DFT results

We ran PET-OMAD-S (machine-learned potential) on the Mg-Zn-Ga compound MgZnGa [#216] and found that its lowest Γ-point phonon frequency excluding acoustic modes (imaginary reported as negative) is 148.3 cm⁻¹. When calcium cadmium hydride (Ca2CdH6) [#225] is calculated with DFT-r2SCAN, the lowest Γ-point phonon frequency excluding acoustic modes (imaginary reported as negative) is -556.1 cm⁻¹ and the optical birefringence (extraordinary minus ordinary) is 0.000. We ran SevenNet-0 (machine-learned potential) on ordered Hf0.5Zr0.5N [#141] and found that its lowest Γ-point phonon frequency excluding acoustic modes (imaginary reported as negative) is -32.45 cm⁻¹. When the Pd-Hg compound Pd3Hg [#139] (using the Pd3In cell parameters) is calculated with DFT-PBEsol (remark: without LO-TO splitting), the top zone-centre optical mode is 204 cm⁻¹. We ran rMS-RPBEl on In2Al2NSb3 [#25] and found that its formation energy from the elements is 0.06 eV/atom. In the lab, Ca3GeO (Pm-3m) shows a volume of 21.14 Å³/atom (diffraction). We ran HSEsol+SOC on Ca3GeO [#74] and found that its mean atomic volume is 20.4 Å3/atom. We ran DFT-HSE06 on Cu2HgTiSe2Te2 [#42] and found that its computed Eg (direct) is 0.980 eV. When strontium lead selenide (SrPb3Se4) [#65] is calculated with DFT-HSE06, the mean atomic volume is 29.8 Å3/atom. We ran DFT-PBEsol on palladium boride (Pd3B2) [#167] and found that its formation energy from the elements is -0.19 eV/atom. We ran r2SCANh on lanthanum indium oxide (LaInO3) [#74] and found that its computed Eg (direct) is 4.239 eV. When ScB3As4 [#115] is calculated with PET-MAD-S 1.6 (machine-learned potential), the mean atomic volume is 16.3 Å3/atom. We ran DFT-r2SCAN on B2CTe [#122] (under 5 GPa) and found that its mean atomic volume is 11.2 Å3/atom. We ran DFT-PBEsol on post-perovskite CaRuO3 (remark: doubtful: a missing or small moment may come from starting with too little spin, or none) and found that its density of states within about 0.4 eV of the Fermi energy is 0.682 states/eV per atom. When ruthenium palladium phosphide (RuPdP) [#129] (using the CoPdP cell parameters) is calculated with optB86b-vdW, the density of states within about 0.2 eV of the Fermi energy is 0.709 states/eV per atom. We ran DFT-r2SCAN on the Co-Cu compound CoCu [#221] and found that its formation energy from the elements is 0.31 eV/atom. When Li2CdGeS2Se2 [#5] is calculated with PET-OMAD-S (machine-learned potential), the formation energy from the elements is -0.80 eV/atom.